Crystal  Symmetry  Functional  V/N [Å3/atom]  measured
Sn2Sr3O7  Cmcm, no. 63  HSE06  14.1  volume = 14.12 Å³/atom (diffraction)
Sr7CrTi6Ir2O24  Cm  HSE06  11.9  -